Calculated properties

crystal & space group & system & functional & remark & result & lab value \\
\hline
YScF6 & Fm-3m & - & DFT (r2SCAN) & doubtful & electron band mass 2.02 mₑ & - \\
ordered Si$_{0.5}$Ge$_{0.125}$Sn$_{0.375}$ & Pmm2 & - & PET-MAD-S 1.6 (machine-learned potential) & - & mean atomic volume 25.5 Å³/atom & - \\
ordered AlP$_{0.25}$As$_{0.75}$ & Cm & (010) surface plane, film thickness 6.0 Å & PBE0@PBE & - & E$_{vac}$ − E$_{CBM}$ 3.86 eV & - \\
Ta2Nb3C5 & R-3m & W substituting for Ta, 1 in 8 & DFT-PBE & - & ΔE$_{sub}$ 1.66 eV & - \\
B$_2$NP & Cm & neutral V$_{\mathrm{B}}$ (site 2 of 6), 24 atoms per supercell, pure elements as reference & DFT (LDA) & doubtful: it includes the strain energy of another functional's geometry & E$_{form}$ 2.19 eV & - \\
W$_2$ReO$_9$ & P$\bar{3}$m1 & - & TPSS & doubtful: it includes the strain energy of another functional's geometry & formation energy per atom -1.88 eV/atom & - \\
ZnBaBO$_3$F & P$\bar{6}$ & - & SevenNet-l3i5 (machine-learned potential) & - & mean atomic volume 14.2 Å³/atom & volume 13.59 Å³/atom (diffraction) \\
PdTe$_2$ & Pa$\bar{3}$ & (111) surface plane, film thickness 7.6 Å & DFT-PBEsol & - & E$_{vac}$ − E$_F$ 4.86 eV & - \\